Simulation summary

- molysite (iron trichloride), species: Cl2: DFT-r2SCAN reaction energy for Cl2 evolution 1.90 eV per molecule, relative mass loss Δm/m0 for the first Cl2 release step 7.3 %
- ilmenite-type CaPbO3 in R-3: DFT-r2SCAN total magnetic moment per atom 0.00 μB per atom
- MnVF4 in Cmmm: r²SCAN+U volume 12.8 A^3/atom
- V3Cr3Si2 in R32: DFT-r2SCAN enthalpy of formation -0.39 eV per atom
- HPO3 in P21: r²SCAN+D4 enthalpy of formation -1.90 eV per atom [experimental value: HPO3 (phase not stated): formation enthalpy -948.5 kJ/mol (single crystal, 298 K)]
- MgCoGa2 in P-421m: DFT-PBE total magnetic moment per atom 0.00 μB per atom
- LuBiO3 in Pna21: DFT-HSE06 calculated direct band gap 4.47 eV
- Ba2BiNbN2 in P21/m: r²SCAN+rVV10 compression modulus 42 GPa
- RbFePdF6 in Pnma: r²SCAN+U total magnetic moment per atom 0.33 μB per atom
- CaBe(BH4)4 in P-4: r²SCAN+rVV10 enthalpy of formation -0.23 eV per atom
- HoAgF4 in I41/amd: DFT-r2SCAN crystal density 6.93 g/cc, formation energy ΔEcp relative to the most competing phases 47 meV per atom
- EuSbSiO6 in P312: the Hubbard-I limit (on PBEsol, with multiplets scaled to measurement) ΔCT (occupied bands → 4f states) 3.2 eV, Hubbard-I lanthanide valency 3
- Li3TaO4 in P2/c: DFT-r2SCAN enthalpy of formation -2.71 eV per atom
- hexagonal HgO in P3121: DFT-HSE06 calculated E_gap 2.53 eV [experimental value: HgO (montroydite, Pnma): band gap 1.9 eV]
- Zr2Mn3Co3Ir2 in Imm2: DFT-r2SCAN volume 14.6 A^3/atom
- Fe3Co2Ir3 in R-3m: DFT-r2SCAN enthalpy of formation -0.11 eV per atom
- BeCoO2 in P41212: r²SCAN+U enthalpy of formation -2.08 eV per atom
- RhCu2 in P4/nmm: DFT-r2SCAN enthalpy of formation 0.03 eV per atom
- V2WO6 in P-31m: DFT-r2SCAN enthalpy of formation -2.52 eV per atom
- CuB9N9I in P-6: DD-r²SCANH with spin-orbit coupling DD-r2SCANH minimum direct gap minus fundamental gap 0.00 eV
- indium(I) fluoride in P4/nmm: DFT-r2SCAN enthalpy of formation -1.86 eV per atom
- HfCo3B2 in Cmmm, treated as non-magnetic: DFT-PBE G-modulus 153 GPa, Young's modulus (Y) 383 GPa
- α-anhydrous beryllium sulfate: DFT-r2SCAN compression modulus 36 GPa
- Mg2Ru3TaO12 in I41md: DFT-r2SCAN enthalpy of formation -1.87 eV per atom